DFT results

[PBE+D3(BJ)] cubic CsSnBr3 in Pm-3m, +2% uniaxial strain along [110]: volume = 39.8 Å^3/atom
[r²SCAN+D3(BJ)] NaGaSSe in No. 160: volume = 19.7 Å^3/atom
[PBE] Mg2Cd2Se3Te in No. 8, +1.2% biaxial strain parallel to (001): volume = 30.3 Å^3/atom
[PBEsol] Ge2SnSiO8 in Pm, +1% biaxial strain in the (001) plane: volume = 9.8 Å^3/atom
[PBEsol] Ba2TiMoO6 in No. 225: volume = 12.8 Å^3/atom
[PBE] bunsenite (nickelous oxide), +0.8% biaxial strain parallel to (110) (remark: not the ground state): volume = 9.4 Å^3/atom [measured: unstrained NiO (Fm-3m): volume 9.08 Å³/atom (diffraction)]
[LDA] MgCd2Zn3Se6 in No. 157, uniaxial strain ε = +1.2% along [1-100]: volume = 24.0 Å^3/atom
[PW91] SnSiO4 in No. 65, -0.5% biaxial strain parallel to (001): volume = 10.1 Å^3/atom